DFT results

When coesite (SiO₂) (space group C2/c, no. 15) (-1.5% biaxial strain in the (001) plane) is calculated with DFT (PBEsol) (remark: without LO-TO splitting), the highest-frequency Γ mode without LO–TO splitting is 1227 cm^-1. In the lab, unstrained SiO2 (P42/mnm) shows a highest zone-centre phonon of 966.2 cm⁻¹ (Raman).
When HfTiO4 (space group I-4m2) (+0.75% biaxial strain in the (001) plane) is calculated with DFT (PBE) (remark: without LO-TO splitting), the highest-frequency Γ mode without LO–TO splitting is 643 cm^-1.
We ran PBE+D3(BJ) on W4S7Se (space group P3m1) (+2.4% biaxial strain in the (0001) plane, other dimensions held) (remark: without LO-TO splitting) and found that its highest-frequency Γ mode without LO–TO splitting is 422 cm^-1.
We ran MACE-MPA-0 (machine-learned potential) on tetragonal potassium tantalum vanadium oxide K₂TaVO₆ (space group P4/mmm, no. 123) (remark: without LO-TO splitting) and found that its highest-frequency Γ mode without LO–TO splitting is 753 cm^-1.
When tetragonal strontium magnesium molybdenum oxide Sr₂MgMoO₆ (space group I4/m, no. 87) (-1.2% uniaxial strain along [100]) is calculated with PET-OMat-S (machine-learned potential) (remark: without LO-TO splitting), the highest-frequency Γ mode without LO–TO splitting is 778 cm^-1.
When hcp Sc (space group P6₃/mmc, no. 194) (+1.5% biaxial strain in the (10-10) plane) is calculated with DFT (PBEsol) (remark: without LO-TO splitting), the highest-frequency Γ mode without LO–TO splitting is 222 cm^-1. Experimentally, unstrained Sc (P63/mmc) has a highest zone-centre phonon of 230.5 cm⁻¹ (inelastic neutron scattering).
When tetragonal Ti-Nb-Ru compound TiNb₃Ru₈ (space group P-4m2, no. 115) is calculated with MACE-MPA-0 (machine-learned potential) (remark: without LO-TO splitting), the highest-frequency Γ mode without LO–TO splitting is 288 cm^-1.
We ran MACE-MPA-0 (machine-learned potential) on tetragonal HfZrSi₂O₈ (space group I-4m2, no. 119) (+1.5% biaxial strain in the (001) plane) (remark: without LO-TO splitting) and found that its highest-frequency Γ mode without LO–TO splitting is 944 cm^-1. Experimentally, unstrained HfZrSi2O8 (alloy, I41/amd) has a highest zone-centre phonon of 1014 cm⁻¹ (Raman spectroscopy).
We ran DFT (r2SCAN) on B2 AuZn (remark: without LO-TO splitting) and found that its highest-frequency Γ mode without LO–TO splitting is 136 cm^-1.
When trigonal In₂AsSb (space group P3m1, no. 156) is calculated with optB88-vdW (remark: without LO-TO splitting), the highest-frequency Γ mode without LO–TO splitting is 193 cm^-1.
When HfAu2 (space group I4/mmm) (at 4 GPa) is calculated with DFT (PBEsol) (remark: without LO-TO splitting), the highest-frequency Γ mode without LO–TO splitting is 156 cm^-1.
When rhombohedral Li₂SbNbO₆ (space group R-3, no. 148) (+1.5% uniaxial strain along [0001], other dimensions held) is calculated with DFT (PBEsol) (remark: without LO-TO splitting), the highest-frequency Γ mode without LO–TO splitting is 818 cm^-1.
We ran DFT (PBE) on tetragonal Ga₂Al₂PSb₃ (space group P-4m2, no. 115) (remark: without LO-TO splitting) and found that its highest-frequency Γ mode without LO–TO splitting is 340 cm^-1.
When cubic sodium copper chloride Na₃CuCl₄ (space group P-43m, no. 215) (on the lattice of Na3CuBr4) is calculated with DFT (PBE) (remark: without LO-TO splitting), the highest-frequency Γ mode without LO–TO splitting is 163 cm^-1.
When tetragonal Ti-Ta-Ru compound TiTaRu₂ (space group P4/mmm, no. 123) (on the lattice of TiWRu2) is calculated with PET-OMat-S (machine-learned potential) (remark: without LO-TO splitting), the highest-frequency Γ mode without LO–TO splitting is 285 cm^-1.
When trigonal aluminum yttrium oxide AlYO₃ (space group P3m1, no. 156) (+2% biaxial strain in the (0001) plane, other dimensions held) is calculated with DFT (PBEsol) (remark: without LO-TO splitting), the highest-frequency Γ mode without LO–TO splitting is 732 cm^-1.